Compound	Space group	System	Method	Mean atomic volume [Å^3/atom]	experiment
SnSi11	R3	biaxial ε∥ = +4.5%, (0001) plane	GFN1-xTB (tight binding)	24.3	-
orthorhombic strontium stannate	Pnma	-	DFT-PBEsol	13.2	volume = 13.07 Å³/atom (diffraction)
Sc2Ge2Te5	P-3m1	-	rev-vdW-DF2	28.5	-
CeVO4	I41/amd	+1.6% biaxial strain in the (100) plane	DFT-PBE	15.0	unstrained CeVO4 (I41/amd): volume = 14.62 Å³/atom (diffraction)
Cu2In2S3Se	C2	-	DFT-PBEsol	21.6	-
beta-quartz GeO2	P6222	at 6 GPa	DFT (LDA)	15.2	GeO2 (P42/mnm) at ambient pressure: volume = 9.20 Å³/atom (diffraction)
ordered Ge0.75Si0.25	P3m1	-	r²SCAN+D3(BJ)	21.8	-
aluminum hydride	R-3c	biaxial ε∥ = -1.5%, (10-10) plane	DFT-r2SCAN	8.1	unstrained AlH3 (Pnnm): volume = 9.52 Å³/atom (293 K, diffraction)
wurtzite aluminum nitride	P63mc	-	DFT (LDA)	10.1	volume = 10.43 Å³/atom (diffraction)
CsPbI2Br	Pmmm	started as Pmmm	revPBE+D3	47.5	CsPbI2Br (P21/m): volume = 48.16 Å³/atom (295 K, diffraction)
BaCaF2Cl2	R-3m	-	PET-MAD-S 1.6 (machine-learned potential)	23.7	-
calcite-type gallium borate	-	-	DFT-r2SCAN	8.6	volume = 8.53 Å³/atom (100 K, diffraction)